Simulation summary

BaNi2SiO6 (space group C2/m, No. 12) / r²SCAN+U / atomic volume: 12.2 Å3/atom
AcCoNi2 (space group R-3m) / r²SCAN / atomic volume: 18.7 Å3/atom
Bi2ScO6 (space group P-62m, No. 189) / r²SCAN / atomic volume: 11.0 Å3/atom
SrMo2O5 (space group P3m1, No. 156) / r²SCAN / atomic volume: 12.5 Å3/atom
CrHf4N3 (space group Pbcm, No. 57) / r²SCAN / atomic volume: 13.8 Å3/atom
ZnGaN2 (space group R3m, No. 160) / r²SCAN / atomic volume: 12.1 Å3/atom
Y2TaTe5 (space group P-1, No. 2) / r²SCAN+rVV10 / atomic volume: 31.2 Å3/atom
Ag5Ge (space group P4/mmm, No. 123), without spin polarization / r²SCAN / atomic volume: 17.5 Å3/atom
ThMnSiH (space group P4/nmm, No. 129) / r²SCAN / atomic volume: 15.9 Å3/atom
CaVO3F (space group P21/m, No. 11) / r²SCAN / atomic volume: 12.0 Å3/atom
Bi3NiO6 (space group P-1, No. 2) / r²SCAN+U+rVV10 / atomic volume: 14.7 Å3/atom
Mg2HfSe4 (space group Cmmm, No. 65) / r²SCAN+rVV10 / atomic volume: 23.0 Å3/atom
K3SrF5 (space group P21/m, No. 11) / r²SCAN / atomic volume: 18.5 Å3/atom
ScAlZrO5 (space group Pbam), no spin / r²SCAN+U / atomic volume: 11.1 Å3/atom
LaMg3N3 (space group Pnma, No. 62) / r²SCAN / atomic volume: 13.8 Å3/atom
Ba3MgTe4 (space group Pnma, No. 62) / r²SCAN / atomic volume: 41.3 Å3/atom
BaY2SnSe6 (space group Pmn21, No. 31) / r²SCAN / atomic volume: 26.9 Å3/atom
BaNiC (space group R-3m) / r²SCAN / atomic volume: 20.2 Å3/atom
GaNbTe3 (space group C2/m, No. 12) / r²SCAN+rVV10 / atomic volume: 28.7 Å3/atom
FeTe (space group P63/mmc, No. 194) / r²SCAN / atomic volume: 20.9 Å3/atom; vs lab value: volume 17.67 Å³/atom (diffraction)
InSi2Sb (space group P41212) / r²SCAN+rVV10 / atomic volume: 26.7 Å3/atom
Mn4Fe3Sb3 (space group I4/mmm, No. 139) / r²SCAN+rVV10 / atomic volume: 16.2 Å3/atom
Al6WO12 (space group R-3, No. 148) / HSE06 / atomic volume: 8.8 Å3/atom
TaVWCrAgAl (space group P3m1, No. 156) / r²SCAN / atomic volume: 15.8 Å3/atom